Computed values

Compound & Space group & Theory & Remark & Formation energy [eV/atom] & observed \\
\hline
BeCu$_{2}$PbSe$_{4}$ & Ama2, #40 & MACE-MPA-0 (machine-learned potential) & - & -0.33 & - \\
GaAl$_{7}$P$_{2}$As$_{6}$ & Pm, #6 & r2SCAN & - & -0.63 & - \\
Ru$_{5}$Ni$_{2}$Ge$_{4}$ & P3m1, #156 & r2SCAN & - & -0.07 & - \\
Rb2AgAuH6 & I4/mmm & LDA & doubtful: it includes the strain energy of another functional's geometry & -0.24 & - \\
spinel Li$_{2}$MoO$_{4}$ & - & LDA & doubtful: it includes the strain energy of another functional's geometry & -2.43 & Li2MoO4 (R-3): formation enthalpy = -2.251 eV/atom (298.15 K, National Bureau of Standards evaluation of thermochemical measurements) \\
HgPbTe2 & P63mc & PET-OMAD-S (machine-learned potential) & - & -0.11 & - \\
Ti2MnRh2CuGa2 & P-4m2 & mBEEF & - & -0.68 & - \\
Ta2RhPt & Cmmm & TM & - & -0.55 & - \\
AgInTe$_{2}$ & Amm2, #38 & PBEsol & - & -0.16 & AgInTe2 (I-42d): formation enthalpy = -115 kJ/mol (at 298 K, by electromotive force measurements) \\
Sr$_{2}$UCdO$_{6}$ & Fm$\bar{3}$m, #225 & SCAN+rVV10 & - & -2.91 & - \\
LiNbO$_{3}$ & R3m, #160 & mBEEF & - & -2.77 & LiNbO3 (hexagonal, R3c): formation enthalpy = -1365.2 kJ/mol (298 K) \\
Sr2Cu2HgO2Se2 & I4/mmm & WC & doubtful: it includes the strain energy of another functional's geometry & -1.13 & - \\